PBE predicts that Cd2TeS [P4/mmm] has a C13 of 34.76 GPa, a C33 of 99.33 GPa, a C44 of 23.43 GPa, a ν (Hill average) of 0.297, an isotropic aggregate VP of 3.799 km/s and a polycrystalline shear wave velocity of 2.041 km/s.

GFN1-xTB (tight binding) gives CSi5N8 [I-4] a C13 of 179.7 GPa, a C33 of 361.8 GPa, a C44 of 137.1 GPa, a ν (Hill average) of 0.296, a calculated Vickers hardness (empirical relation) of 17.18 GPa and an isotropic aggregate VP of 10.88 km/s.

PBE+D3(BJ) predicts that InS [P63/mmc] has a C13 of 13.40 GPa, a C33 of 37.73 GPa and a C44 of 9.78 GPa.

PBE predicts that selenium [P3_121] (remark: doubtful: it relaxed to a cell whose proportions differ from the given one's by over 8%) has a C13 of 9.45 GPa, a C33 of 70.91 GPa, a C44 of 12.17 GPa, a ν (Hill average) of 0.223, an isotropic aggregate VP of 2.030 km/s and a polycrystalline shear wave velocity of 1.212 km/s. Experiment gives Se (P3121) a C13 of 20.2 GPa (at room temperature, on a single crystal), a C33 of 83.6 GPa (single crystal), a C44 of 14.9 GPa (hexagonal, single crystal, 300 K), a Poisson's ratio of 0.27 (trigonal, isotropic value calculated from elastic data) and a longitudinal speed of sound of 3350 m/s (293 K). Experiment gives Se (amorphous) a transverse speed of sound of 0.96 km/s (290 K).

PBEsol predicts that ordered Ga0.25Al0.75As0.75P0.25 [R3m] has a C13 of 38.78 GPa, a C33 of 147.1 GPa, a C44 of 36.93 GPa, a ν (Hill average) of 0.265, a calculated Vickers hardness (empirical relation) of 6.336 GPa and an isotropic aggregate VP of 5.876 km/s.

PBEsol predicts that Zn2SeTe [P3m1] has a C13 of 32.39 GPa, a C33 of 110.4 GPa, a C44 of 20.81 GPa, a ν (Hill average) of 0.305, an isotropic aggregate VP of 4.012 km/s and a polycrystalline shear wave velocity of 2.124 km/s.

PBEsol predicts that wurtzite cadmium selenide [P6_3mc] has a C13 of 38.21 GPa, a C33 of 83.75 GPa, a C44 of 13.04 GPa, a ν (Hill average) of 0.369, an isotropic aggregate VP of 3.588 km/s and a polycrystalline shear wave velocity of 1.635 km/s. In experiments on CdSe (P63mc), the C13 is 38.9 GPa (hexagonal, single crystal, 298 K), the C33 is 83.6 GPa (hexagonal), the C44 is 13 GPa (hexagonal, 298 K, ultrasound), the Poisson's ratio is 0.37, the longitudinal speed of sound is 3.86 km/s (single crystal, 300 K, piezoelectrically active mode) and the transverse speed of sound is 1540 m/s (hexagonal, class 6mm, piezoelectrically stiffened shear mode v4D).

PBE+D3(BJ) gives SnPt2S6 [P-31m] a C13 of 18.26 GPa, a C33 of 25.80 GPa, a C44 of 8.30 GPa and a ν (Hill average) of 0.261.